Simulation summary

AuIn2 in Fm-3m, No. 225 (+1.6% biaxial strain in the (001) plane, other dimensions held) was studied in GGA-PBEsol, where its near-Fermi-level density of states (DOS, window half-width ≈ 0.2 eV) equals 0.349 states/eV per atom, its Fermi velocity averaged over the Fermi surface equals 11.49 10⁵ m/s, its direction-averaged Drude plasma frequency equals 7.217 eV, its intraband plasma frequency ωp (E ∥ ab) equals 7.250 eV, its ħω_p,c equals 7.151 eV and its directionally averaged resistivity–mean free path product equals 11.61 10⁻¹⁶ Ω m².

C15 LaPt2 in Fd-3m, No. 227 was studied in GGA-PBE, where its near-Fermi-level density of states (DOS, window half-width ≈ 0.2 eV) equals 0.398 states/eV per atom.

Within GGA-PBEsol, γ-VH2 in Fm-3m is found to have a near-Fermi-level density of states (DOS, window half-width ≈ 0.2 eV) of 0.456 states/eV per atom, a Fermi velocity averaged over the Fermi surface of 3.523 10⁵ m/s, a modulus of rigidity (Hill average) of 96.17 GPa, a VRH-averaged elastic modulus E of 247.0 GPa, an elastic modulus C11 of 310.7 GPa and an elastic modulus C12 of 130.8 GPa.

Within r²SCAN, IrCuAl2 in P-6m2, No. 187 (on the lattice of AgCuAl2) is found to have a near-Fermi-level density of states (DOS, window half-width ≈ 0.2 eV) of 0.524 states/eV per atom.

As measured, Si (Fd-3m) has a shear modulus of 64.1 GPa and a Young's modulus of 160 GPa (roughly). Within r²SCAN, beta-tin Si in I41/amd is found to have a near-Fermi-level density of states (DOS, window half-width ≈ 0.2 eV) of 0.330 states/eV per atom, a Fermi velocity averaged over the Fermi surface of 13.32 10⁵ m/s, a modulus of rigidity (Hill average) of 58.20 GPa, a VRH-averaged elastic modulus E of 148.7 GPa, an elastic modulus C11 of 165.9 GPa and an elastic modulus C12 of 110.6 GPa.

LaPb3 in Pm-3m, No. 221 (at 2 GPa) was studied in r²SCAN+D3(BJ), where its near-Fermi-level density of states (DOS, window half-width ≈ 0.2 eV) equals 0.617 states/eV per atom.

B1 CdO (+0.8% uniaxial strain along [111]) was studied in GGA-PBE, where its near-Fermi-level density of states (DOS, window half-width ≈ 0.2 eV) equals 0.040 states/eV per atom.

Within rev-vdW-DF2, B2 ScRu is found to have a near-Fermi-level density of states (DOS, window half-width ≈ 0.2 eV) of 0.943 states/eV per atom and a Fermi velocity averaged over the Fermi surface of 5.184 10⁵ m/s.